Simulation summary

Experimentally, ZrNCl (R-3m) has a volume of 17.29 Å³/atom (diffraction). With DFT-r2SCAN, we obtain for ZrNCl (space group P4/nmm) a volume of 18 Å³ per atom.

Calculations on rhombohedral Cs3(PF6)2I (space group R-3c, No. 167) with r2SCAN+rVV10 yield a volume of 21 Å³ per atom.

Calculations on hexagonal HfTaN2 (space group P63/mmc, No. 194) with DFT-r2SCAN yield a volume of 11 Å³ per atom.

Experimentally, K2O (Fm-3m) has a volume of 22.22 Å³/atom (diffraction). With r2SCAN+rVV10, we obtain for trigonal K2O (space group P-3m1, No. 164) a volume of 24 Å³ per atom.

Calculations on rhombohedral RhPt2Bi2Te2 (space group R3m, No. 160) with r2SCAN+rVV10 yield a volume of 24 Å³ per atom.

With DFT-PBEsol, we obtain for Ra2SrCa (space group P4/mmm) a volume of 56 Å³ per atom.

With DFT-r2SCAN, we obtain for Sr2ZrO4 (space group Pbca) a volume of 15 Å³ per atom.

With DFT-r2SCAN, we obtain for tetragonal MgZrH4 (space group P4/mmm, No. 123) a volume of 9 Å³ per atom.

Calculations on orthorhombic NbPdSi (space group Pnma, No. 62) with DFT-PBE yield a volume of 15 Å³ per atom.

Measurements on H2SO4 (C2/c) find a volume of 11.15 Å³/atom (diffraction). Calculations on monoclinic H2SO4 (space group C2/c, No. 15) with r2SCAN+D4 yield a volume of 11 Å³ per atom.

With DFT-r2SCAN, we obtain for cubic SrMg3P (space group Pm-3m, No. 221) a volume of 28 Å³ per atom.

Experimentally, CaNiGa2 (Cmcm) has a volume of 18.29 Å³/atom (293 K, diffraction). Calculations on orthorhombic CaNiGa2 (space group Cmcm, No. 63) with DFT-PBEsol yield a volume of 17 Å³ per atom.

Calculations on monoclinic CaCd2TeO6 (space group P21/c, No. 14) with DFT-r2SCAN yield a volume of 13 Å³ per atom.

With DFT-r2SCAN, we obtain for NbTcRhGa (space group F-43m) a volume of 15 Å³ per atom.

Calculations on orthorhombic BaCa5I6F6 (space group Pmm2, No. 25) with vdW-DF3-opt2 yield a volume of 25 Å³ per atom.

In experiments on MnSe (Fm-3m), the volume is 20.66 Å³/atom (diffraction). With r2SCAN+rVV10, we obtain for alpha-MnSe (space group Fm-3m, No. 225) a volume of 20 Å³ per atom.

With DFT-r2SCAN, we obtain for orthorhombic Li3Pt3H4 (space group Pmmm, No. 47) a volume of 9 Å³ per atom.

With DFT-r2SCAN, we obtain for tetragonal CsOCN (space group P4mm, No. 99) a volume of 22 Å³ per atom.

As measured, CuAsSe (Pbcn) has a volume of 21.29 Å³/atom (diffraction). With DFT-r2SCAN, we obtain for orthorhombic CuAsSe (space group Pnma, No. 62) a volume of 21 Å³ per atom.

With DFT-r2SCAN, we obtain for BaPd3Zn2 (space group P6/mmm) a volume of 19 Å³ per atom.

Experiment gives TbB2C2 (P4/mbm) a volume of 10.29 Å³/atom (diffraction). Calculations on TbB2C2 (space group P4/mbm) with DFT-r2SCAN yield a volume of 10 Å³ per atom.

Calculations on monoclinic Na2Li4Br3Cl3 (space group Cm, No. 8) with DFT-PBEsol yield a volume of 25 Å³ per atom.

Calculations on tetragonal Zr2Ir (space group I4/mcm, No. 140) with DFT-r2SCAN yield a volume of 20 Å³ per atom.

Calculations on trigonal BaHfCl6 (space group P-31c, No. 163) with r2SCAN+rVV10 yield a volume of 31 Å³ per atom.